Simulation summary

Compound, Space group, System, Theory, Remark, Top optical phonon [cm⁻¹], expt.
Sr2RuO2S2, Imm2, -, SevenNet-l3i5 (machine-learned potential), without LO-TO splitting, 686, -
Li2PdH4, "I4/mmm, #139", "+3% (001) biaxial strain, out-of-plane dimension fixed", PBE, without LO-TO splitting, 1864, -
Co2GaAl, "P4/mmm, #123", uniaxially strained by +3% along [110], PBE, without LO-TO splitting, 347, -
HfGeO4, Cmmm, -, PET-OMAD-S (machine-learned potential), without LO-TO splitting, 791, -
ZrSnS4, "P2/m, #10", -, rVV10, without LO-TO splitting, 310, -
GaAl7P8, Pm, -, GFN1-xTB (tight binding), without LO-TO splitting, 385, -
wurtzite CdS, -, external pressure of 2 GPa, PBE, without LO-TO splitting, 295, "CdS (F-43m): highest zone-centre phonon = 246 cm⁻¹ (film, 4.1 nm, 100 K, in situ resonant Raman)"
HfZr2TaO8, "P-4m2, #115", -, SevenNet-0 (machine-learned potential), without LO-TO splitting, 580, -